With GFN1-xTB (tight binding), we obtain for wurtzite InN (P63mc) (at 3 GPa) a volume of 16.8 Å³ per atom. Experimentally, InN (P63mc) at ambient pressure has a volume of 15.39 Å³/atom (diffraction).
With DFT-r2SCAN, we obtain for MAX-phase Ti₂CGe (under an applied pressure of 3 GPa) a volume of 13.1 Å³ per atom.
With PET-OMAD-S (machine-learned potential), we obtain for fluorite-type PtSn₂ (remark: without LO-TO splitting) a highest zone-center phonon of 142 cm⁻¹.
Calculations on the W-Mo compound WMo₃ (P4/mmm) with DFT-PBEsol yield an elastic constant C33 of 508.4 GPa, an elastic constant C44 of 116.7 GPa, a Poisson's ratio (Hill average) of 0.303, a longitudinal speed of sound in a polycrystal of 6.084 km/s, a transverse speed of sound in a polycrystal of 3.236 km/s and an elastic Debye temperature of 432.4 K.